First-principles data

hybrid DFT (HSE06) predicts that Fe$_4$V$_3$NbSb$_4$ (space group P-43m) (remark: doubtful: it includes the strain energy of another functional's geometry) has an energy of mixing from NbFeSb and VFeSb in the F-43m structure of 11.19 meV/atom.
PET-OMat-S (machine-learned potential) gives NiCu2Al3 (space group P-3m1) a formation energy of -0.36 eV per atom.
DFT (r2SCAN) predicts that RhRu$_2$ (space group R32) has a density of 12.46 g/cm³, a mean distance to the nearest neighbour of 2.649 Å, a lattice constant a of 4.681 Å, a lattice constant c of 12.85 Å and a mean distance from the Rh site to its 12 nearest neighbours of 2.676 Å.
hybrid DFT (HSE06) gives ordered In$_{0.6}$Al$_{0.4}$As$_{0.2}$Sb$_{0.8}$ (space group R3m) (at 4.5 GPa) a calculated smallest direct gap of 0.563 eV.
DFT (PBEsol) predicts that Ag2GaAlO4 (space group I-4) has a volume of 13.0 Å³ per atom.
rev-vdW-DF2 gives AgAuSc (space group I4mm) a volume of 18.4 Å³ per atom.
PET-OMAD-S (machine-learned potential) predicts that CsBiTe2 (space group R-3m) has a volume of 39.8 Å³ per atom.
DFT (r2SCAN) gives SnAu (space group Pm-3m) a density of states within about 0.2 eV of the Fermi level of 0.412 states/eV per atom, a mean Fermi velocity of 12.87 10⁵ m/s, a Drude plasma energy (mean over directions) of 9.335 eV, a resistivity times mean free path, ρλ (mean over directions) of 7.689 10⁻¹⁶ Ω m² and an energy relative to the P63/mmc structure of 213.9 meV/atom.
PET-OMat-S (machine-learned potential) gives ordered Sn$_{0.6}$Ge$_{0.4}$ (space group Imm2) a volume of 31.4 Å³ per atom.
PET-MAD-S 1.6+D3(BJ) (machine-learned potential) gives LuNa$_3$F$_6$ (space group R3) a formation energy of -3.58 eV per atom.
PET-MAD-S 1.6 (machine-learned potential) gives ordered Hg$_{0.5}$Zn$_{0.5}$S (space group Pna2$_1$) (+2% equibiaxial strain in (001)) a volume of 23.2 Å³ per atom.
hybrid DFT (HSE06) predicts that SnPb$_5$S$_5$Te (space group P3m1) has a volume of 29.1 Å³ per atom.
DFT (PBEsol) gives HfCo$_2$Si$_2$ (space group I4/mmm) (at 6 GPa) a lattice constant a of 3.654 Å, a lattice constant c of 9.444 Å, a density of 9.286 g/cm³, a mean distance to the nearest neighbour of 2.322 Å, a shortest distance from Co to its first shell of neighbours of 2.196 Å and a longest distance from Co to its first shell of neighbours of 2.196 Å.
PET-OMat-S (machine-learned potential) predicts that ordered Ba$_{0.5}$Sr$_{0.5}$I$_{0.5}$Cl$_{1.5}$ (space group R3m) has a formation energy of -2.49 eV per atom.
DFT (LDA) gives Zn$_3$Zr$_2$Hf (space group P4/mmm) a formation energy of -0.29 eV per atom.
SOGGA11 predicts that CaTaIr2Al (space group I-4m2) has a lowest optical phonon at the zone centre (negative if imaginary) of 118.9 cm⁻¹.
PBEsol+DMFT predicts that Bi$_2$CuRuO$_6$ (space group R3) (at 2 GPa) (remark: not the ground state) has a calculated band gap of 0.26 eV.
PBEsol+D3(BJ) predicts that InSbS (space group P2$_1$/m) has a calculated smallest direct gap of 1.102 eV.
DFT (LDA) predicts that GaAu$_2$AlBa (space group I-4m2) (cell parameters taken from BaMgAu$_2$Ga) has a density of states within about 0.2 eV of the Fermi level of 0.594 states/eV per atom.
PET-MAD-S 1.6 (machine-learned potential) predicts that Ti$_2$SiN (space group P6$_3$/mmc) has a lowest optical phonon at the zone centre (negative if imaginary) of 122.6 cm⁻¹.
DFT (PBEsol) predicts that Mg2ScSn (space group P4/mmm) (+2.4% biaxial strain in the (001) plane, other dimensions held) has a density of states within about 0.2 eV of the Fermi level of 0.396 states/eV per atom, a mean Fermi velocity of 6.180 10⁵ m/s, an energy relative to the unstrained cell of 11.53 meV/atom and a mean in-plane stress, positive in tension of 3.399 GPa.
DFT (r2SCAN) predicts that BaTeSe$_2$ (space group P4mm) has a lattice constant a of 5.417 Å, a lattice constant c of 4.343 Å, a density of 5.509 g/cm³, a mean distance to the nearest neighbour of 2.956 Å and a mean distance from Se to its 2 nearest neighbours of 2.789 Å.
r²SCAN+D4 predicts that 9R-ZnS has a volume of 19.4 Å³ per atom. As measured, ZnS (4-layer polytype, P63mc) has a volume of 19.81 Å³/atom (diffraction).
DFT (PBEsol) predicts that NiPt$_2$Hf (space group P4/mmm) (remark: without LO-TO splitting) has a highest zone-center phonon frequency of 192 cm⁻¹.
SevenNet-0+D3(BJ) (machine-learned potential) gives BS (space group Fmm2) (on the lattice of BSe) (remark: doubtful: it relaxed to a cell whose proportions differ from the given one's by over 8%) a lowest optical phonon at the zone centre (negative if imaginary) of 143.5 cm⁻¹.
hybrid DFT (HSE06) gives B2 AlNi a volume of 11.8 Å³ per atom. Measurements on it find a volume of 11.96 Å³/atom (diffraction).
hybrid DFT (HSE06) gives Cd$_2$SnTe$_3$ (space group Pmn2$_1$) a calculated smallest direct gap of 2.037 eV.
SevenNet-l3i5 (machine-learned potential) predicts that ScNbB2 (space group Amm2) has a shear modulus (Hill average) of 105.3 GPa, a Young's modulus (Hill average) of 262.9 GPa, a Poisson's ratio (Hill average) of 0.248, a longitudinal speed of sound in a polycrystal of 7.672 km/s, a transverse speed of sound in a polycrystal of 4.442 km/s and an elastic Debye temperature of 634.2 K.
HSE06+D3(BJ) predicts that MoW$_3$S$_7$O (space group Pm) has a volume of 16.2 Å³ per atom.
optPBE-vdW predicts that FeHfS$_2$ (space group P-31m) (remark: not the ground state) has a density of states within about 0.4 eV of the Fermi level of 0.724 states/eV per atom, a spin polarisation near the Fermi level of -40.75 % and a largest spin moment on one atom of 2.652 μB.
TM predicts that PdO$_2$F (space group C222$_1$) (cell parameters taken from NiO$_2$F) has a density of states within about 0.2 eV of the Fermi level of 0.381 states/eV per atom.
PET-MAD-S 1.6 (machine-learned potential) gives TiTaHf$_2$N$_2$ (space group Amm2) a formation energy of -1.31 eV per atom.